formula; space group; system; theory; remark; result; lab value
FeOHCl; Cmc21; -; r²SCAN; -; "mass density 3.44 g/cm^3; energy relative to the most stable decomposition products 54 meV per atom; E_coh per atom 3.91 eV/atom"; -
InFeZnO4; Imma; -; r2SCAN+U+rVV10; -; "largest site-resolved magnetic moment 4.02 μB; Js 0.00 T; energy gain of the FM state over the most stable alternative spin configuration -11 meV per magnetic atom"; -
L10 MnGa; P4/mmm; -; r²SCAN; -; magnetisation μ_0M computed with the r²SCAN functional 0.00 T; -
B2 AlPt; Pm-3m; -; r²SCAN; -; "mass density 12.79 g/cm^3; E_coh per atom 5.62 eV/atom; total density of states (TDOS) at EF 0.313 per eV per atom"; AlPt (P213): density = 12.8 g/cm³ (X-ray)
ZnTl2Br4; P42/nnm; -; r2SCAN+rVV10; -; heat of formation -0.96 eV/atom; -
MgBaSiS4; I222; -; HSE; -; calculated bandgap 4.43 eV; -
ScBe; Pm-3m; -; r²SCAN; -; heat of formation -0.06 eV/atom; -
Cd4BaNa; P63mc; -; r²SCAN; -; "mass density 6.16 g/cm^3; E_coh per atom 1.49 eV/atom; total density of states (TDOS) at EF 0.44 per eV per atom"; -
MnO; P3; -; r2SCAN+U; -; heat of formation -1.91 eV/atom; MnO (manganosite, Fm-3m): formation enthalpy = -385.22 kJ/mol, or -1.9963 eV/atom (298 K, calorimetry)
ZnLi2S2; P3m1; -; r²SCAN; -; heat of formation -1.26 eV/atom; -
BeMg2N2; P21/c; -; r²SCAN; -; heat of formation -0.93 eV/atom; -
BaF2; P63/mmc; -; DD-r2SCANH with spin-orbit coupling; -; Eg^dir − Eg (DD-r2SCANH) 0.20 eV; -
Ca3AsHCl2; P4/mmm; -; r2SCAN+rVV10; -; magnetic moment per atom 0.00 μB/atom; -
Hg2As3Cl; C2/c; -; r2SCAN, of the electrons alone, at long wavelengths; -; "n 3.301; birefringence 0.370"; -
kalsilite-type FeKSiO4; -; -; r2SCAN+U; -; "mass density 2.89 g/cm^3; energy relative to the most stable decomposition products -11 meV per atom"; -
Hg3Se2Br2; I213; -; HSE; -; calculated direct gap Eg^dir 2.65 eV; Hg3Se2Br2 (C2/m): band gap = 2.22 eV (direct)
VNa3S4; P-421c; -; r2SCAN+rVV10; -; mass fraction released as S in the first step 12.9 %; -
Bi2Ge2PoTe4; P3m1; -; r2SCAN+D4; -; V/N 32.2 Å^3/atom; -
VNiB; Cmcm; -; GGA-PBE; -; bulk modulus 241 GPa; -
AuUSi; P-6m2; -; GGA-PBE; -; V/N 20.7 Å^3/atom; volume = 20.18 Å³/atom (diffraction)
Al3Ni3Th2Y; Amm2; non-spin-polarized; r²SCAN; -; "G-modulus 49 GPa; E-modulus 127 GPa"; -
Ir2ThSi2; P4/nmm; -; r²SCAN; -; bulk modulus 204 GPa; -
NbMnI4; P2/m; -; r2SCAN+U+rVV10; -; calculated bandgap 1.79 eV; -
Zr2Co; I4/mcm; -; r²SCAN; -; mass density 7.25 g/cm^3; -
Zr2EuSrO6; Cmmm; -; r²SCAN; the crystal is unstable; energy released on reaction with ice 0.21 eV per molecule; -
NiWB2; Pnma; temperature: 1600; PET-MAD; -; "linear thermal expansivity α averaged over 300–1600 K in MD with a foundation potential 10.5 10⁻⁶/K; thermal expansion anisotropy (max − min over the cell axes) from 300 K to 1600 K in MD with a universal interatomic potential 3.5 10⁻⁶/K"; -
FeLiSe2; Pna21; -; r2SCAN+rVV10; -; "mass density 4.02 g/cm^3; E_coh per atom 3.75 eV/atom"; -
Al2BaGe2; P-3m1; -; the RPA on formation and cohesion (on PBEsol's orbitals); -; "compound formation energy from RPA total energies -0.47 eV/atom; atomisation energy per atom within the random phase approximation (RPA) 3.57 eV/atom"; -
V5Li2F12; R-3; -; GGA-PBE; -; magnetic moment per atom 0.00 μB/atom; -
Tb3ONSe2; C2/m; -; r2SCANh; 4f moments left out; magnetic moment per atom 0.00 μB/atom; -
Fe2O(PO4); I41md; transition: Néel; r2SCAN+U fit to orders; -; "Néel temperature in the mean-field approximation from a fit to the energies of magnetic configurations 865 K; Weiss temperature θ from a fit to spin-configuration energies 503 K; magnon bandwidth W from a fit to the energies of magnetic configurations 221 meV; spin-wave speed c from a spin model fitted to the energies of magnetic orderings 7.5 km/s"; -
Hf9B2C8; R-3m; -; r²SCAN; -; "mass density 12.45 g/cm^3; energy relative to the most stable decomposition products 18 meV per atom; E_coh per atom 7.94 eV/atom; total density of states (TDOS) at EF 0.14 per eV per atom"; -